According to r2SCAN+U, Np2O(PO4)2 (space group Cmce, no. 64) has a mean atomic volume of 15.6 A^3/atom.
At the r2SCAN+rVV10 level, Mg4Bi3 (space group I-43d, no. 220) shows a mean atomic volume of 25.6 A^3/atom.
At the r2SCAN level, CsSn4O8 (space group I4/m, no. 87) shows a mean atomic volume of 14.7 A^3/atom.
At the r2SCAN level, strontium fluorotitanate (space group R-3, no. 148) shows a mean atomic volume of 17.0 A^3/atom.
According to r2SCAN+U, CaCuPdF6 (space group P4_2nm, no. 102) has a mean atomic volume of 13.6 A^3/atom.
At the r2SCAN level, NpAmO5 (space group C2/c) shows a mean atomic volume of 15.5 A^3/atom.
According to r2SCAN, SrAg2In2 (space group C2/m, no. 12) has a mean atomic volume of 25.9 A^3/atom.
At the r2SCAN level, Ag3Al (space group Pmmn, no. 59) shows a mean atomic volume of 16.6 A^3/atom.
According to r2SCAN, CaNi5P2 (space group Immm, no. 71) has a mean atomic volume of 12.8 A^3/atom.
According to r2SCAN+U, PuCm2O6 (space group P-3m1, no. 164) has a mean atomic volume of 13.2 A^3/atom.
According to r2SCAN, Zr2TaSi2 (space group P4/mbm, no. 127) has a mean atomic volume of 17.6 A^3/atom.
At the r2SCAN+rVV10 level, CsBeI3 (space group C2/m, no. 12) shows a mean atomic volume of 39.5 A^3/atom.
At the r2SCAN level, Na2CdAcF8 (space group Pmmm, no. 47) shows a mean atomic volume of 14.6 A^3/atom.
According to r2SCAN, Hf2FeCu3Al2 (space group P3m1) has a mean atomic volume of 15.0 A^3/atom.
According to r2SCAN+rVV10, C15H11Cl2NO2 (space group P-1, no. 2) has a mean atomic volume of 10.5 A^3/atom.
At the r2SCAN level, CrFe3Pt12 (space group P4/mmm) shows a mean atomic volume of 14.7 A^3/atom.
At the r2SCAN+rVV10 level, CeYO2Br2 (space group P4mm) shows a mean atomic volume of 20.5 A^3/atom.
At the r2SCAN level, MgMnRh2 (space group Fm-3m, no. 225) shows a mean atomic volume of 14.2 A^3/atom.
At the r2SCAN+U+rVV10 level, Na2LiCuBr5 (space group Cmc2_1, no. 36) shows a mean atomic volume of 24.3 A^3/atom.
At the r2SCAN level, CaEu2ReO6 (space group P21/c) shows a mean atomic volume of 13.4 A^3/atom.
At the r2SCAN level, Sc5PtAl4 (space group P4/mmm) shows a mean atomic volume of 18.9 A^3/atom.
At the r2SCAN+rVV10 level, Cs3Pr2YSe6 (space group C2/m, no. 12) shows a mean atomic volume of 33.8 A^3/atom.
According to r2SCAN+rVV10, Ca2P2S6 (space group R-3) has a mean atomic volume of 23.6 A^3/atom.
According to r2SCAN+rVV10, CsBe2GaCl6 (space group C2/c, no. 15) has a mean atomic volume of 29.9 A^3/atom.
According to r2SCAN+rVV10, CdAsBr (space group P2_1/m, no. 11) has a mean atomic volume of 28.7 A^3/atom.
At the r2SCAN+rVV10 level, YCuS2 (space group R-3m, no. 166) shows a mean atomic volume of 25.1 A^3/atom. Measurements on YCuS2 (Pnma) find a volume of 21.06 Å³/atom (diffraction).
At the r2SCAN level, Ca2Ir2Ga3Sn (space group Cm, no. 8) shows a mean atomic volume of 20.0 A^3/atom.
At the r2SCAN+U level, Ca2Mn(AsO4)2·2H2O (space group P21/c) shows a mean atomic volume of 10.8 A^3/atom.
At the r2SCAN level, Tb2Re3Si5 (space group P4/mnc) shows a mean atomic volume of 16.6 A^3/atom.
At the r2SCAN level, NbC (space group P63/mmc) shows a mean atomic volume of 11.2 A^3/atom. In experiments on NbC (Fm-3m), the volume is 11.16 Å³/atom (diffraction).
According to r2SCAN+rVV10, Sr4SbSe2 (space group Cmcm) has a mean atomic volume of 34.7 A^3/atom.
According to r2SCAN, LaMg12 (space group I4/mmm) has a mean atomic volume of 24.2 A^3/atom.